According to GGA-PBEsol, RuSn4P4 (P1) has a mh* (harmonic average over directions) of 0.727 m₀.
At the HSE06 hybrid DFT level, Ni2Sc2Zn (Immm) shows a theoretical Eg of 0.0 eV.
At the PET-OMat-S (machine-learned potential) level, Mg6O7Zn (R-3m) shows a bulk elastic modulus of 154 GPa.
At the HISS level, Al4Ga3La2Zn (P-4m2) shows a theoretical Eg of 0.0 eV.
At the HSE06 hybrid DFT level, Ag2InY (I4/mmm) shows a theoretical Eg of 0.0 eV.
At the PET-OMAD-S (machine-learned potential) level, BaCaTe2 (R-3m) shows a shear modulus (VRH average) of 19.75 GPa, an aggregate Young's modulus Y (VRH) of 49.60 GPa, a c11 of 57.37 GPa, a c12 of 18.21 GPa, a c13 of 24.60 GPa and a c33 of 54.57 GPa.
According to GGA-PBEsol, AlCaMg (Imma) (remark: without LO-TO splitting) has a maximum zone-center phonon frequency (no LO-TO splitting) of 336 cm^-1.
At the WC level, CSi5 (I-4m2) (+2.25% biaxial strain parallel to (001)) shows a density of states within about 0.2 eV of the Fermi energy of 0.044 states/eV per atom.
At the GGA-PBEsol level, Hf4ZnSnC2 (P-6m2) shows a wavenumber of the lowest-lying optical phonon at the Brillouin zone centre (negative if imaginary) of 45.69 cm^-1, a phonon contribution to the basal-plane electrical resistivity at room temperature of 17.16 micro-ohm cm, a phonon resistivity ρph parallel to c at room temperature of 206.3 micro-ohm cm, a dimensionless electron–phonon coupling λel-ph of 0.459 and an electron mean free path at room temperature of 10.09 nm.
At the PET-MAD-S 1.6 (machine-learned potential) level, BiNa2Se3TeY (Pm) shows a V/N of 28 Å³/atom.
According to r2SCAN meta-GGA, Al2Ga3N3P2 (R3m) has a V/N of 14 Å³/atom.
According to HSEsol, MoSi3W2Zr3 (Amm2) has a theoretical Eg of 0.0 eV.
According to vdW-DF-cx, Ni5AuSn6 (R-3) (-2.25% biaxial strain in the (0001) plane) has a density of states within about 0.4 eV of the Fermi energy of 0.478 states/eV per atom.
At the r2SCAN meta-GGA level, TiBiSe2 (P-6m2) shows an enthalpy of formation of -0.9 eV per atom.
At the optB88-vdW level, rock-salt InN (Fm-3m) (-1.6% biaxial strain in the (110) plane) shows a V/N of 13 Å³/atom. In the lab, unstrained InN (P63mc) shows a volume of 15.39 Å³/atom (diffraction).
At the HSE06 hybrid DFT level, Mg2Cd2Sn2Se5S (Cm) shows an enthalpy of formation of -0.8 eV per atom.
At the PET-OMat-S (machine-learned potential) level, ZnAlBiTe (R3m) shows a wavenumber of the lowest-lying optical phonon at the Brillouin zone centre (negative if imaginary) of 42.62 cm^-1, an average κL at room temperature of 8.539 W/m·K, a phonon thermal conductivity perpendicular to the c-axis at room temperature of 8.267 W/m·K, a lattice thermal conductivity κL along c at room temperature of 9.084 W/m·K and an average lattice thermal conductivity of the isotopically pure crystal at room temperature of 8.646 W/m·K.
At the HSE06 hybrid DFT level, NbIn2 (P4/mmm) shows an elastic Debye temperature θD of 236.7 K.
At the GGA-PBEsol level, In2Ga2Al3P7 (R3m) (remark: doubtful) shows a CBM effective mass of 0.38 m₀.
According to GGA-PBEsol, C2V (P6/mmm) (in the unit cell of VB2) (remark: without LO-TO splitting) has a maximum zone-center phonon frequency (no LO-TO splitting) of 395 cm^-1.
According to GGA-PBEsol, AgFPbTe (P4/nmm) (P = 6 GPa) has a theoretical Eg of 0.6 eV.
According to r2SCAN+SOC, tau-manganese aluminum (-2.4% biaxial strain parallel to (110)) has a net magnetic moment μ of 1.3 μB per atom.
At the PET-OMat-S (machine-learned potential) level, CaGa2PdSn (I4mm) shows a shear modulus (VRH average) of 20.64 GPa, an aggregate Young's modulus Y (VRH) of 55.51 GPa, a c11 of 75.39 GPa, a c12 of 38.46 GPa, a c13 of 57.20 GPa and a c33 of 104.8 GPa.
According to r2SCAN meta-GGA, Mg3Cd (Fm-3m) (on the lattice of Mg3Nd) has a wavenumber of the lowest-lying optical phonon at the Brillouin zone centre (negative if imaginary) of 70.71 cm^-1.